Calculated properties

1. Ti₄NiBi₂ in I4/mcm, No. 140: r²SCAN incompressibility 89 GPa
2. Sn4TeSe3 in Cmc21: G0W0 with spin-orbit coupling calculated band gap Eg 1.0 eV
3. VF₄ in Pmna, No. 53: r2SCAN+U+rVV10 V/N 12 A^3/atom [experiment: VF4 (P21/c): volume = 12.83 Å³/atom (diffraction)]
4. Cs₂HgTe in Fm3̄m, No. 225: r2SCAN+rVV10 net spin moment 0.0 μ_B/atom
5. TiTa₃Si₂ (001) in F222, No. 22: r²SCAN specific surface energy 2.8 J m⁻²
6. MgNi₁₈In₄SnN₆ in C2/m, No. 12: r²SCAN V/N 11 A^3/atom
7. ZrTaSi4 in F222: r²SCAN V/N 15 A^3/atom
8. NbSe₂ in P6̄2c, No. 190: r2SCAN+rVV10 V/N 23 A^3/atom [experiment: NbSe2 (P-6m2): volume = 22.24 Å³/atom (diffraction)]
9. Mn₇Ni₈Al₅ in P4/mmm, No. 123, neutral manganese monovacancy (V_Mn): r²SCAN change in net spin moment caused by a single vacancy 4.6 μB
10. SrZn₂N₂ in P3̄m1, No. 164, light: sun, lifetime: 1, gap: HSE06, bands: semilocal: AMSET (on r2SCAN's bands) electron mobility μn in the solar cell 846.5 cm² V⁻¹ s⁻¹, hole mobility μp in the solar cell 54.7 cm² V⁻¹ s⁻¹
11. Mg₂InGaI₆ (103̄) in P2₁/m, No. 11: r2SCAN+rVV10 specific surface energy 0.2 J m⁻²
12. OsBeSi (013) in Ama2, No. 40: r²SCAN (remark: may be polar) specific surface energy 2.5 J m⁻²
13. Si2O3S2 in C2/c: HSE calculated band gap Eg 3.1 eV
14. La2Pt in Pnma, (011) surface: r²SCAN specific surface energy 0.9 J m⁻²
15. Mg₅TeSe₃S in P3m1, No. 156: r²SCAN incompressibility 65 GPa
16. V2TcFe in Fm-3m, (331) surface: r²SCAN vacuum work function 4.3 eV